{"formula": "Pb4CdTe2Se3", "sg": "Cm, #8", "xc": "PET-OMat-S (machine-learned potential)", "volume [Å³ per atom]": 31.6}
{"formula": "L10 RhV", "xc": "PET-OMat-S (machine-learned potential)", "volume [Å³ per atom]": 13.7, "experiment": "volume = 13.58 Å³/atom (diffraction)"}
{"formula": "MoTaAsP", "sg": "Imm2, #44", "case": "ε = +1.5% along [100], all other strain components zero", "xc": "MS-B86bl", "DOS near E_F (about ±0.2 eV) [states/eV per atom]": 0.379, "average v_F [10⁵ m/s]": 4.851}
{"formula": "Zn4Pd3Mn", "sg": "P4/mmm, #123", "case": "biaxially strained by -1% in the (001) plane", "xc": "PBEsol", "out-of-plane strain ε_⊥ for the (001) orientation [%]": 1.684}
{"formula": "Cr2CdSe4", "sg": "Fd-3m, #227", "case": "in the unit cell of CdCr2S4", "xc": "PBEsol", "mean nearest-neighbour (NN) spacing [Å]": 2.411, "⟨d⟩ from the Se site to its 4 NNs [Å]": 2.416}
{"formula": "bismuthinite (Bi2S3)", "sg": "Pnma, #62", "xc": "r2SCAN+rVV10", "computed lowest direct bandgap [eV]": 1.645, "experiment": "Bi2S3 (Pnma): smallest direct gap = 1.7 eV (electrodeposited film)"}
{"formula": "Al6ZnMgEu2", "sg": "C222, #21", "case": "biaxially strained by +3% in the (100) plane", "xc": "optB86b-vdW+U", "total magnetic moment per atom [μ_B/atom]": 1.42}
{"formula": "Sn2As2Se5", "sg": "P-3m1, #164", "case": "P-3m1 configuration, 14% heteroatomic pairs", "xc": "rev-vdW-DF2", "ΔE relative to the P-3m1 ordered structure (29% unlike pairs) [meV/atom]": 11.28}
{"formula": "Zn6AuCuIr4", "sg": "C2/m, #12", "case": "Immm-type ordering", "xc": "PET-MAD-S 1.6 (machine-learned potential)", "volume [Å³ per atom]": 13.6}
{"formula": "In2Pb3O6", "sg": "I4/mmm, #139", "xc": "vdW-DF-cx", "computed electronic band gap [eV]": 1.30}
{"formula": "Al6Rh2NiCo2Ru", "sg": "Pmm2, #25", "xc": "r2SCAN", "a [Å]": 2.939, "lattice constant b [Å]": 5.831, "cell length c [Å]": 8.677, "density ρ [g/cm³]": 7.207, "mean nearest-neighbour (NN) spacing [Å]": 2.499}
{"formula": "Pt4ZrHfTi2La2", "sg": "C222, #21", "case": "in the unit cell of La2Sc2HfZrPt4", "xc": "PBEsol", "bulk modulus B_0 [GPa]": 105}
{"formula": "Hg2PbSeTe2", "sg": "P3m1, #156", "xc": "HSE06", "computed electronic band gap [eV]": 0.42}
{"formula": "TiHf2Se6", "sg": "C2/m, #12", "case": "+1% [010] uniaxial strain", "xc": "rev-vdW-DF2", "DOS near E_F (about ±0.2 eV) [states/eV per atom]": 0.152, "strain-induced change in total energy [meV/atom]": 0.645, "σ (uniaxial, tension positive) [GPa]": 0.994}
{"formula": "C10H10Cl4N2Zn", "sg": "P21/c, #14", "xc": "HSE06+D3(BJ)", "remark": "doubtful: the cell isn't fully relaxed", "computed electronic band gap [eV]": 3.43}
{"formula": "SiH3Cl", "sg": "Cmc21", "xc": "HSE06+D3", "average electron effective mass [mₑ]": 0.70}